Computed values

WMoN2 (#25)
functional: PBEsol
DOS within ~0.4 eV of E_F: 0.519 states/eV per atom

Ni2GeSi (Pmc21), Co substituting for Si, 25% Co
functional: r²SCAN
DOS within ~0.4 eV of E_F: 0.346 states/eV per atom
near-E_F spin polarization: -14.25 %
total spin magnetic moment of the cell: 2.232 μB
largest on-site spin moment: 1.984 μB

V4Zn5 (I4/mmm), In substituting for Zn (8-fold site), 20% In
functional: PBEsol
remark: doubtful: the average over energy may be far from the value at the Fermi level itself, and can even change the other way
DOS within ~0.4 eV of E_F: 0.605 states/eV per atom

CoNi3Si8 (#65), Si-site As (AsSi) (next to 2 Co, 2 Ni and 6 Si), sublattice concentration 1/16
functional: LDA
DOS within ~0.4 eV of E_F: 0.243 states/eV per atom

Si2CGe (#186), neutral antisite Si on the C sublattice (SiC), supercell size: 32 atoms
functional: PBEsol
DOS within ~0.4 eV of E_F: 0.187 states/eV per atom

Ta6Ni16Si7 (#225), Si-site Bi (BiSi) (site 1 of 2), sublattice concentration 1/7
functional: r²SCAN
DOS within ~0.4 eV of E_F: 0.677 states/eV per atom

TaNbVN3 (#38), N-site C (C_N) (next to 2 Ta and 4 V), with 6.67% carbon
functional: r²SCAN
remark: doubtful
DOS within ~0.4 eV of E_F: 0.198 states/eV per atom

iron monoboride (FeB) (#62)
functional: PBEsol
DOS within ~0.4 eV of E_F: 0.791 states/eV per atom
near-E_F spin polarization: -65.72 %
largest on-site spin moment: 1.164 μB
experimental value: ordered moment = 1.1 μB (for Fe, 4 K, magnetisation)

Hf2SSe2Te (Pm), neutral Se vacancy (site 1 of 2), 24-atom cell
functional: LDA
DOS within ~0.4 eV of E_F: 0.326 states/eV per atom

HfTaCN (#1), Hf-site Zr (ZrHf) (site 2 of 3), sublattice concentration 1/6
functional: r2SCAN+SOC
DOS within ~0.4 eV of E_F: 0.236 states/eV per atom

ZrWC2 (#166), Zr-site Hf (HfZr), sublattice concentration 1/7
functional: PBEsol
DOS within ~0.4 eV of E_F: 0.293 states/eV per atom

lanthanum hexaboride (LaB6) (#221), neutral B interstitial (B_i), supercell size: 28 atoms
functional: r2SCAN+rVV10
DOS within ~0.4 eV of E_F: 0.128 states/eV per atom